| Compound | Space group | Theory | Result | lab value |
|---|---|---|---|---|
| β-indium(I) chloride | - | DFT-PBE | volume 34.0 Å³/atom | InCl (P213): volume 29.56 Å³/atom (diffraction) |
| Ga$_2$Zn$_2$CuV | P4/mmm | DFT (r2SCAN) | formation energy -0.12 eV/atom | - |
| cobalt manganite (CoMn$_2$O$_4$) | Cm | r2SCAN+rVV10 | magnetic moment 0.43 μB/atom | CoMn2O4 (spinel): saturation moment per atom 0.014 μB (4 K) |
| Pt$_3$Ru$_3$U$_2$ | R$\bar{3}$m | DFT (r2SCAN) | formation energy -0.57 eV/atom | - |
| SnKAs | P6$_3$mc | hybrid DFT (HSE06) | calculated band gap 0.84 eV | band gap 0.65 eV (powder, diffuse reflectance) |
| PbTi2F10 | P-1 | DFT (r2SCAN) | formation energy -3.42 eV/atom | - |
| Sn$_3$Ti$_4$Li | P$\bar{6}$c2 | DFT-PBE | formation energy -0.31 eV/atom | - |
| YLaO$_2$I$_2$ | P2$_1$/m | HSE06+D3 | volume 23.6 Å³/atom | - |
| Co$_3$Mn$_3$Sb$_2$ | R$\bar{3}$m | DFT (r2SCAN) | volume 15.5 Å³/atom | - |
| WCdLuLiO$_6$ | R3 | DFT (r2SCAN) | magnetic moment 0.00 μB/atom | - |
| NbCoBC | P4/nmm | DFT-PBE | volume 9.8 Å³/atom | - |
| Ca$_2$AsI | R$\bar{3}$m | DFT-PBE | volume 31.4 Å³/atom | volume 31.10 Å³/atom (diffraction) |
| As | Pmma | DFT (r2SCAN) | formation energy 0.01 eV/atom | As (yellow): formation enthalpy 14.6 kJ/mol (relative to grey arsenic) |
| breithauptite (nickel antimonide) | P6$_3$/mmc | DFT (r2SCAN) | formation energy -0.26 eV/atom | formation enthalpy -66.2 kJ/mol, or -0.343 eV/atom (γ) |
| Pt$_3$Y$_2$Si | Pc | DFT (r2SCAN) | density 11.38 g/cm³; energy above competing phases 24 meV/atom; cohesive energy 6.27 eV/atom; states at Fermi level 0.34 per eV per atom | - |
| osmium pentafluoride (OsF$_5$) | C222$_1$ | r2SCAN+rVV10 | largest atomic moment 1.27 μB; magnetisation 0.00 T; lead of parallel spins over the best other order -32 meV per magnetic atom | - |
| CoPdAs | P4/nmm | DFT (r2SCAN) | formation energy -0.28 eV/atom | - |
| Cd$_2$Ba$_6$Li$_2$S$_9$ | P3m1 | DFT-PBEsol | density 4.29 g/cm³ | - |
| TcUK$_2$O$_6$ | Fm$\bar{3}$m | r2SCAN+U | calculated band gap 0.74 eV | - |
| Zr2SnSi3O12 | I41/amd | DFT (r2SCAN) | formation energy -3.05 eV/atom | - |
| FeF3 | C2 | r2SCAN+U | volume 14.1 Å³/atom | FeF3 (R-3c): volume 12.98 Å³/atom (diffraction) |
| GaTl$_3$F$_6$ | P$\bar{3}$1c | DFT-PBE | formation energy -2.16 eV/atom | - |
| AlOF | Pnma | hybrid DFT (HSE06) | calculated band gap 6.05 eV | - |
| BaAgSn | P63/mmc | DFT (r2SCAN) | volume 32.9 Å³/atom | - |
| iodine (I) | Immm | DFT-PBE | density 4.11 g/cm³; energy above competing phases 74 meV/atom; cohesive energy 1.24 eV/atom; states at Fermi level 0.65 per eV per atom | I (Cmce): cohesive energy 1.1073 eV per atom (standard enthalpy of atomization at 298 K); I2 (Cmce): density 4.94 g/cm³ (293 K, given as specific gravity) |
| vanadium tetrachloride (VCl$_4$) | P2/c | r2SCAN+U+rVV10 | calculated band gap 0.47 eV | - |
| VFe$_2$O$_5$ | Cc | r2SCAN+U | largest atomic moment 3.91 μB; magnetisation 0.00 T; lead of parallel spins over the best other order -120 meV per magnetic atom | - |
| Al$_2$Sr$_3$P$_4$ | C2/c | r2SCAN+rVV10 | magnetic moment 0.00 μB/atom | - |
| CsSnF3 | R3m | DFT (r2SCAN) | magnetic moment 0.00 μB/atom | - |
| brownmillerite-type AlMnSr$_2$O$_5$ | - | r2SCAN+U | largest altermagnetic splitting 0.10 eV; mean altermagnetic splitting 0.013 eV; lead of the best altermagnetic order over the best other 0.0 meV per magnetic atom | - |
| Ca2Pt2Sn | C2/c | DFT (r2SCAN) | volume 22.6 Å³/atom | - |
| scheelite-type calcium molybdate | I4$_1$/a | DFT-PBE | formation energy -2.55 eV/atom | formation enthalpy -1546 kJ/mol (tetragonal, 298 K) |